Compound & Space group & Case & Method & Volume [Å³ per atom] & lab value \\
\hline
Ge2Bi2Te5 & #8 & - & PBE & 33.8 & - \\
gallium sesquitelluride (Ga2Te3) & #166 & - & PBE+D3(BJ) & 25.8 & - \\
tsumoite (bismuth monotelluride) & - & +1.2% biaxial strain in the (0001) plane & GFN1-xTB (tight binding) & 31.1 & unstrained BiTe (P-3m1): volume 33.94 Å³/atom (diffraction) \\
ScPb2TaO6 & #38 & - & r2SCAN & 13.9 & - \\
L1₁-ordered PtCu & - & - & PBEsol & 13.5 & - \\
Ba2ZrTiO6 & #123 & at 16 GPa & CHGNet 0.3.0+D3(BJ) (machine-learned potential) & 12.9 & - \\
Ga4PAsSb2 & Ama2 & - & MACE-MPA-0 (machine-learned potential) & 25.6 & - \\
LaYN2 & #12 & - & PBEsol & 16.4 & - \\
HfZrN2 & #12 & - & PBEsol & 11.6 & - \\
GaAl7 & #166 & - & LDA & 15.9 & - \\
defect chalcopyrite ZnGa2Se4 & I-4 & - & PW91 & 24.9 & - \\
CoNi5Cu2Al8 & #65 & - & PBE & 12.3 & - \\
calcite (calcium carbonate) & - & - & r²SCAN+D3(BJ)-ATM & 12.2 & volume 12.14 Å³/atom (diffraction) \\
AgInSTe & #9 & P1 order with 67% unlike pairs & MACE-MPA-0+D3(BJ) (machine-learned potential) & 28.5 & - \\
LiZn & #221 & - & LDA & 13.2 & LiZn (Fd-3m): volume 15.14 Å³/atom (diffraction) \\
Fe2Co3Ni3 & #47 & +4.5% biaxial strain in the (001) plane & PBEsol & 10.8 & - \\